First-principles data

DFT-r2SCAN run on Pd3Se2 (R32) finished: density of states within about 0.4 eV of the Fermi level = 0.370 states/eV per atom
DFT (LDA) run on PdAuAg4(010) surface (C2/m), t_film = 4.1 Å (remark: doubtful) finished: density of states within about 0.2 eV of the Fermi level = 0.292 states/eV per atom
DFT-r2SCAN run on kapellasite (H6Cu3ZnO6Cl2) finished: largest spin moment on one atom = 0.702 μB
r²SCAN+D3(BJ)-ATM run on Sc2TiB6(10-10) surface (P6/mmm), t_film = 9.3 Å finished: density of states within about 0.2 eV of the Fermi level = 0.293 states/eV per atom
DFT-PBEsol run on LaPdBi2 (C2/m), neutral La interstitial, 32-atom cell finished: density of states within about 0.4 eV of the Fermi level = 0.504 states/eV per atom
DFT-PBEsol run on K2NaInI4 (P2/m) finished: formation energy = -1.29 eV/atom
MACE-MPA-0 (machine-learned potential) run on BaSn2O3 (C2/c) finished: formation energy = -1.94 eV/atom
DFT-PBEsol run on Y2Co2Ga(100) surface (Cmmm), t_film = 3.7 Å finished: mean distance to the nearest neighbour = 2.352 Å, distance between the film's outermost nuclei = 2.223 Å, shortest distance between two atoms = 2.169 Å
SOGGA11 run on B2 VRu (Pm-3m), Mo_Ru defect, 1 in every 16 substituted (remark: doubtful: it includes the strain energy of another functional's geometry) finished: substitution energy = -0.54 eV
DFT-HSE06 run on AgZrPO5 (C2/c) finished: lattice constant a = 7.245 Å, lattice constant b = 8.715 Å, lattice constant c = 7.673 Å
DFT-PBEsol run on VMo2, (010)-oriented film, parent-cubic {110} orientation, thickness of about 11 Å, with replacement of the outermost vanadium by chromium finished: density of states within about 0.2 eV of the Fermi level = 0.829 states/eV per atom
DFT-PBEsol run on Cu7Al3 (C2/m) finished: formation energy = -0.20 eV/atom
DFT-HSE06 run on Ta5Au (Cmmm) (remark: doubtful: it includes the strain energy of another functional's geometry) finished: formation energy = -0.03 eV/atom
DFT-r2SCAN run on La2RuPt3As4 (P-4m2), neutral V_As defect (site 2 of 3), calculated in a cell of 30 atoms finished: mean outward shift of the defect site's first shell of neighbours = 0.052 Å, largest shift of a host atom = 0.157 Å
DFT-r2SCAN run on PtNiSi (P4/nmm) finished: lattice constant a = 3.555 Å, lattice constant c = 5.999 Å
DFT-HSE06 run on BiTaO4 (P-1), As substituting for Ta (site 2 of 2), 25% As finished: calculated widest gap near the Fermi level = 4.309 eV, calculated gap between filled and empty levels = 4.309 eV [measured: undoped BiTaO4 (P-1): band gap = 2.77 eV (powder, UV-visible diffuse reflectance)]
DFT-HSE06 run on InSbSe, Te_Sb defect (site 2 of 2) in a sheet, 1 in every 12 substituted (remark: doubtful) finished: work function = 3.75 eV
HSE12s run on RhPt8Pd2(100) surface (C2/m), t_film = 6.8 Å finished: work function = 5.07 eV
DFT (LDA) run on AgCu7, (100)-oriented film, ≈7-Å-thick layer (remark: doubtful) finished: work function = 4.82 eV
N12 run on SrPb5Te6 (P-31m) finished: transverse speed of sound in a polycrystal = 1.576 km/s, elastic Debye temperature = 159.9 K
DFT-HSE06 run on Y2GaTe (R-3m), Sc_Y defect, 1 in every 14 substituted finished: substitution energy = 0.45 eV
vdW-DF-C09 run on InGaSe2 (Pmma), Cd substituting for In, 1 in 8 (remark: doubtful) finished: net spin moment of the cell = 0.000 μB, largest spin moment on one atom = 0.000 μB
DFT-PBEsol run on Ti4Al3, (0001)-oriented film, ~11 Å thick, outermost Al replaced by Ga finished: density of states within about 0.2 eV of the Fermi level = 0.942 states/eV per atom, spin polarisation near the Fermi level = 5.68 %, largest spin moment on one atom = 0.217 μB
r²SCAN+D3(BJ) run on VSnSSe3 (Pm) finished: formation energy = -0.61 eV/atom